Computed values

Within PET-OMAD-S (machine-learned potential), ordered ScTe0.5S0.5 (R3m) is found to have a volume per atom of 20.4 Å^3/atom.
Within PET-OMAD-S (machine-learned potential), ordered Sr0.5Ca0.5Ir (Pmc2_1) is found to have an E_form of -0.19 eV per atom.
WRh2 (Cmcm) was studied in SevenNet-0 (machine-learned potential), where its G_Hill equals 59.54 GPa, its E_VRH equals 167.6 GPa, its νH equals 0.407, its longitudinal acoustic velocity (polycrystalline average) equals 5.087 km s⁻¹, its polycrystalline shear wave velocity equals 2.014 km s⁻¹ and its Debye temperature from elastic constants equals 277.4 K.
Within DFT-HSE06, delafossite CuCoO2 (R-3m) (remark: doubtful: it includes the strain energy of another functional's geometry) is found to have an E_form of -1.14 eV per atom.
Within DFT-HSE06, AlSiP (P3m1) is found to have a volume per atom of 20.4 Å^3/atom.
Within DFT-r2SCAN, HgGeSe (Pmmn) (remark: doubtful: it relaxed to a cell whose proportions differ from the given one's by over 8%) is found to have a CBM effective mass of 0.27 m₀.
Within DFT-PBEsol, TiPt4 (R-3m) is found to have an E_form of -0.37 eV per atom.
Within DFT-HSE06, Y2MoO2 (I4/mmm) is found to have a largest on-site spin moment of 3.183 μ_B.
YCo2Ge (Cmcm) was studied in DFT-PBEsol, where its total magnetic moment per atom equals 0.09 μB per atom.
Within DFT-HSE06, Ta2Nb2FePt (Cmme) (superlattice, 1/1 stacking) is found to have a volume per atom of 16.5 Å^3/atom.
Within DFT-PBEsol, Li4Ni (I4/mmm) is found to have a computed band-gap energy of 0.00 eV.
Within DFT-r2SCAN, ordered TaAs0.5P0.5 (Imm2) (superlattice, 3/3 stacking) is found to have an E_form of -0.81 eV per atom.
A two-dimensional (2D) nanosheet of Te2Se was studied in mTASK, where its computed minimum vertical band gap equals 1.541 eV.
Within EAM (force field), Co2Cu2NiAg (Cm) (superlattice, 2/2 stacking) is found to have a volume per atom of 12.6 Å^3/atom.
In experiments on AuCu3 (Pm-3m), the formation enthalpy is -29 kJ/mol (320 K). Within LAK, AuCu3 (I4/mmm) (remark: doubtful: it includes the strain energy of another functional's geometry) is found to have an E_form of -0.01 eV per atom.
K2AlRhSeS3 (Cm) (2 + 2 superlattice) was studied in DFT-HSE06, where its E_form equals -1.11 eV per atom.